Simulation summary

BEEF-vdW run on PbHgTe2 (space group P4/mmm) finished: computed E_gap = 0.00 eV
PBEsol run on scheelite-type LuVO4 (space group I41/a), -1.2% biaxial strain in the (110) plane (remark: doubtful) finished: directionally averaged hole effective mass (harmonic mean) = 1.881 m_e
r²SCAN run on trigonal ordered Cd₀.₅Hg₀.₅S₀.₅Te₀.₅ (space group P3m1), biaxially strained by +0.5% in the (112̄0) plane finished: strain energy per atom = 0.229 meV/atom, average in-plane stress (tensile positive) = 0.326 GPa
PBEsol run on MgZn3Cd2S2Se4 (space group Cm) finished: electron effective mass = 0.12 m_e
SCAN run on MgGeS3 (space group C2/c) finished: directionally averaged hole effective mass (harmonic mean) = 1.149 m_e
r²SCAN run on Ag5Al (space group Cmmm), on the lattice of Pt5Al finished: computed E_gap = 0.00 eV
AM05 run on tetragonal Al2 Ta5 Ti1 (space group P4̄m2) finished: mean atomic volume = 16.9 Å3/atom
PBEsol run on tetragonal ordered In₀.₅Al₀.₅BSb₂ (space group I4̄2m) finished: bulk modulus = 67 GPa
PBEsol run on NbCo4Ge3 (space group I4/mmm) finished: D(E) averaged from about 0.2 eV below to about 0.2 eV above E_F = 0.745 states/eV per atom, near-E_F spin polarization = 5.68 %, polycrystalline shear modulus in the Voigt-Reuss-Hill approximation = 47.67 GPa, Hill-averaged Young's modulus = 132.7 GPa, elastic modulus C11 = 268.9 GPa, elastic modulus C12 = 157.1 GPa
r²SCAN run on orthorhombic Mg1 O3 Sn2 (space group Pmn2₁) finished: first-shell Mg bond distance (max.) = 1.924 Å
r²SCAN run on trigonal Mo4 Nb3 W2 (space group P3̄m1) finished: bulk modulus = 252 GPa
PET-OMat-S (machine-learned potential) run on AgCuNiSn (space group Pmmm) finished: polycrystalline shear modulus in the Voigt-Reuss-Hill approximation = 34.34 GPa, Hill-averaged Young's modulus = 93.52 GPa, ν_H = 0.362, longitudinal sound velocity v_l (polycrystalline) = 4.102 km/s, transverse sound velocity v_t of the polycrystalline aggregate = 1.909 km/s, θ_D from the mean sound velocity = 257.4 K
r²SCAN run on monoclinic Mg5 Ta3 Zr1 (space group C2/c) finished: density = 6.788 g cm⁻³, average nearest-neighbor distance ⟨d_NN⟩ = 2.842 Å, unit-cell edge length a = 10.78 Å, lattice constant b = 10.20 Å, unit-cell edge length c = 7.119 Å, angle between the a and c axes of the conventional cell = 109.2 degrees
WC run on orthorhombic Ca2 O4 Pt1 (space group Cmmm) finished: polycrystalline shear modulus in the Voigt-Reuss-Hill approximation = 54.41 GPa, Hill-averaged Young's modulus = 140.0 GPa, ν_H = 0.287, longitudinal sound velocity v_l (polycrystalline) = 5.684 km/s, transverse sound velocity v_t of the polycrystalline aggregate = 3.107 km/s
PBEsol run on monoclinic Ag5 In4 Ni1 (space group C2/m), (001) plane strained biaxially by +2.4%, remaining dimensions unchanged (remark: doubtful) finished: strain energy per atom = 11.45 meV/atom
r2SCAN+D3(BJ) run on triclinic C₉H₈BrNO (space group P1̄), at 6 gigapascals finished: unit-cell edge length a = 6.909 Å, lattice constant b = 7.024 Å, unit-cell edge length c = 8.512 Å, density = 2.311 g cm⁻³, average nearest-neighbor distance ⟨d_NN⟩ = 1.177 Å, shortest C–X distance (X in the first shell) = 1.075 Å [experiment: C9H8BrNO (P-1): a = 7.471, b = 7.526, c = 9.411 Å (298 K, X-ray diffraction, on the paper's own axes)]